At the PET-OMat-S (machine-learned potential) level, TaPt8 (space group I4/mmm) (+0.8% uniaxial strain along [100]) (remark: without LO-TO splitting) shows a maximum zone-center phonon frequency (no LO-TO splitting) of 170 cm⁻¹.

According to r2SCAN meta-GGA, InGaAs2 (space group Cm) (-0.75% biaxial strain in the (001) plane) (remark: without LO-TO splitting) has a maximum zone-center phonon frequency (no LO-TO splitting) of 251 cm⁻¹.

According to DFT (PBEsol), MgZnSe<sub>2</sub> (space group R3m) (+3% equibiaxial strain in (0001)) (remark: without LO-TO splitting) has a maximum zone-center phonon frequency (no LO-TO splitting) of 281 cm⁻¹.

At the DFT (PBEsol) level, Au<sub>2</sub>Ga<sub>2</sub>Te<sub>3</sub>Se (space group C2) (-2.4% equibiaxial strain in (001)) (remark: without LO-TO splitting) shows a maximum zone-center phonon frequency (no LO-TO splitting) of 225 cm⁻¹.

At the HSE06 hybrid DFT level, LiPd2Sn (space group Fm-3m) (remark: without LO-TO splitting) shows a maximum zone-center phonon frequency (no LO-TO splitting) of 351 cm⁻¹.

At the MACE-MPA-0 (machine-learned potential) level, Nb<sub>2</sub>MoRu<sub>4</sub>Rh (space group P4/mmm) (remark: without LO-TO splitting) shows a maximum zone-center phonon frequency (no LO-TO splitting) of 200 cm⁻¹.

At the GAM level, TlPN<sub>2</sub> (space group Fd-3m) (remark: without LO-TO splitting) shows a maximum zone-center phonon frequency (no LO-TO splitting) of 1228 cm⁻¹.

At the r2SCAN+rVV10 level, MoO<sub>2</sub>I<sub>2</sub> (space group C2/c) (remark: without LO-TO splitting) shows a maximum zone-center phonon frequency (no LO-TO splitting) of 815 cm⁻¹.

According to Stillinger-Weber (force field), Cd2Zn2SeTe3 (space group P3m1) (remark: without LO-TO splitting) has a maximum zone-center phonon frequency (no LO-TO splitting) of 290 cm⁻¹.

At the SevenNet-0 (machine-learned potential) level, MgAg<sub>2</sub>SiSe<sub>4</sub> (space group I-42m) (remark: without LO-TO splitting) shows a maximum zone-center phonon frequency (no LO-TO splitting) of 398 cm⁻¹.

At the DFT (PBEsol) level, alpha-Ti (space group P63/mmc) (remark: without LO-TO splitting) shows a maximum zone-center phonon frequency (no LO-TO splitting) of 194 cm⁻¹.

At the HSE06 hybrid DFT level, TaNi2Si2 (space group I4/mmm) (remark: without LO-TO splitting) shows a maximum zone-center phonon frequency (no LO-TO splitting) of 566 cm⁻¹.

According to rVV10, HCl (space group Cmc21) (at 1 GPa) (remark: without LO-TO splitting) has a maximum zone-center phonon frequency (no LO-TO splitting) of 2509 cm⁻¹. Experimentally, HCl (Cmc21) at ambient pressure has a highest zone-centre phonon of 2748 cm⁻¹ (77 K, vibrational spectroscopy).

At the HSE06+D3(BJ) level, CdHg3O4 (space group Pm) (remark: without LO-TO splitting) shows a maximum zone-center phonon frequency (no LO-TO splitting) of 619 cm⁻¹.

At the DFT (PBEsol) level, SnCdZn<sub>6</sub>Se<sub>8</sub> (space group P-42m) (remark: without LO-TO splitting) shows a maximum zone-center phonon frequency (no LO-TO splitting) of 219 cm⁻¹.

At the r2SCAN meta-GGA level, MoCr<sub>7</sub> (space group I4/mmm) ((001) in-plane biaxial strain of +2%, no out-of-plane cell relaxation) (remark: without LO-TO splitting) shows a maximum zone-center phonon frequency (no LO-TO splitting) of 330 cm⁻¹.